Crystal	Symmetry	Case	Functional	DOS near EF (about ±0.4 eV) [states/eV per atom]	Maximum spin magnetic moment on a single atom [μ_B]	experiment
PtNi	R-3m, #166	spins alternating (0001) planes	r2SCAN	1.140	0.873	Ni0.5Pt0.5 (alloy, Fm-3m): ordered moment 0.28 μB (for Ni, magnetic diffuse neutron scattering)